{"compound": "Zr3SSe3Te2", "space_group": "P3m1", "method": "HSE06+D3(BJ)", "remark": "doubtful: it includes the strain energy of another functional's geometry", "E_form [eV atom⁻¹]": -1.40}
{"compound": "NiO4PbRb2", "space_group": "P2/m", "method": "GGA-PBEsol", "largest atomic spin magnetic moment [μ_B]": 1.543}
{"compound": "chlorogermane", "space_group": "Cmc21", "system": "with the lattice vectors of SiH3Cl", "method": "r2SCAN+D3(BJ)", "conduction-band effective mass [m_0]": 0.55}
{"compound": "1T-palladium diselenide", "method": "rVV10", "E_form [eV atom⁻¹]": -0.27}
{"compound": "hexagonal WSi2", "space_group": "P6222", "system": "-1% uniaxial strain along [0001]", "method": "SCAN", "theoretical minimum direct energy gap [eV]": 0.851}
{"compound": "zinc-blende magnesium sulfide", "method": "r²SCAN", "volume per atom [Å³/atom]": 22.7, "measured": "MgS (Fm-3m): volume = 17.61 Å³/atom (diffraction)"}
{"compound": "Ir2NiW3", "space_group": "P4/mmm", "method": "HSE", "incompressibility [GPa]": 338}
{"compound": "AgFe4Hf", "space_group": "F-43m", "method": "HSE", "net magnetization [μ_B/atom]": 1.67}
{"compound": "CuOSc3", "space_group": "Cmcm", "system": "-1% [100] uniaxial strain", "method": "r²SCAN", "volume per atom [Å³/atom]": 16.1}
{"compound": "ZrMoSi2C4", "space_group": "P3m1", "method": "r²SCAN", "remark": "doubtful: it includes the strain energy of another functional's geometry", "E_form [eV atom⁻¹]": 0.00}
{"compound": "NbSe4Sn", "space_group": "C2/m", "method": "rev-vdW-DF2", "volume per atom [Å³/atom]": 24.5}
{"compound": "PtTe2", "space_group": "P-3m1", "system": "-2% biaxial strain in the (0001) plane", "method": "r²SCAN", "theoretical band-gap energy [eV]": 0.00, "measured": "PtTe2 (layered 1T, P-3m1): band gap = 0.5 eV (monolayer, scanning tunneling spectroscopy)"}
{"compound": "Sc3CoAl3Ge2", "space_group": "P-62m", "method": "r²SCAN", "D(E) averaged from about 0.2 eV below to about 0.2 eV above EF [states/eV per atom]": 0.313, "VRH shear modulus G [GPa]": 87.24, "VRH-averaged elastic modulus E [GPa]": 206.9, "C11 [GPa]": 208.4, "C12 [GPa]": 51.52, "C13 [GPa]": 64.22}
{"compound": "Y2S2Se", "space_group": "Immm", "method": "TASK", "conduction-band effective mass [m_0]": 0.51}
{"compound": "Co2AlGa2", "space_group": "P-3m1", "method": "MS0", "volume per atom [Å³/atom]": 13.1}
{"compound": "AgSb2Se4", "space_group": "R-3m", "method": "SCAN+rVV10", "remark": "doubtful", "D(E) averaged from about 0.2 eV below to about 0.2 eV above EF [states/eV per atom]": 0.448}
{"compound": "GaPb3Pd2", "space_group": "Fmm2", "method": "r²SCAN", "incompressibility [GPa]": 73}
{"compound": "AlB4N5", "space_group": "I-4", "method": "DFT-LDA", "remark": "doubtful: it includes the strain energy of another functional's geometry", "E_form [eV atom⁻¹]": -1.70}
{"compound": "C2H8ZnN2O4Te2", "space_group": "P21/c", "system": "at 8 GPa", "method": "B3PW91", "theoretical band-gap energy [eV]": 3.31}
{"compound": "La4Ni3O10Zn", "space_group": "P-1", "method": "r²SCAN", "volume per atom [Å³/atom]": 13.0}
{"compound": "Nb2Pt3S8", "space_group": "P-3m1", "method": "PET-MAD-S 1.6+D3(BJ) (machine-learned potential)", "softest optical mode frequency at q = 0 (negative if unstable) [cm⁻¹]": 55.60}
{"compound": "HLi2PS4", "space_group": "P1", "method": "HSE", "volume per atom [Å³/atom]": 19.1}
{"compound": "GaSSeTl", "space_group": "P63mc", "method": "r2SCAN+D3(BJ)", "conduction-band effective mass [m_0]": 0.10}
{"compound": "Ag2Ga2La3NiSn", "space_group": "Amm2", "method": "r2SCAN+rVV10", "volume per atom [Å³/atom]": 22.8}
{"compound": "Nb3Pt", "space_group": "Pm-3n", "system": "on the lattice of Hf3Pt", "method": "r²SCAN", "⟨dNN⟩ [angstrom]": 2.769, "mean distance d_avg of the 14 nearest atoms from the Nb site [angstrom]": 3.126}
{"compound": "As2S2Se", "space_group": "R-3m", "system": "+1.5% biaxial strain in the (0001) plane", "method": "SOGGA", "direction-averaged hole mass mh (harmonic mean) [m_0]": 0.596}
{"compound": "Hg2Mg3S4Se", "space_group": "R3m", "system": "under +1.5% shear between [11-20] and [0001]", "method": "HSE", "theoretical minimum direct energy gap [eV]": 1.508}
{"compound": "NPbScTi", "space_group": "P-3m1", "method": "GGA-PBEsol", "softest optical mode frequency at q = 0 (negative if unstable) [cm⁻¹]": 43.27}
{"compound": "Au4Ni3", "space_group": "I4/mmm", "system": "-2.4% [100] uniaxial strain", "method": "PET-OMat-S (machine-learned potential)", "energy relative to the unstrained structure [meV per atom]": 1.103, "σ_uniaxial (tensile > 0) [GPa]": -1.175}
{"compound": "Cr5RbS8", "space_group": "C2/m", "system": "biaxially strained by +0.5% in the (001) plane", "method": "GGA-PBEsol", "largest atomic spin magnetic moment [μ_B]": 2.647, "energy relative to the unstrained structure [meV per atom]": 0.377, "average in-plane stress (σxx + σyy)/2 (tensile > 0) [GPa]": 0.675}
{"compound": "niobium dioxide", "space_group": "Fmm2", "method": "PBEsol+DMFT", "highest long-lived on-site d-electron moment in the paramagnetic (PM) phase [μ_B]": 0.196, "maximum instantaneous local moment of a d shell [μ_B]": 1.477, "mass enhancement m*/m": 1.170}
{"compound": "CaMgSi2Zn", "space_group": "I-4m2", "system": "with the lattice vectors of CaAgZnSi2", "method": "r²SCAN", "incompressibility [GPa]": 83}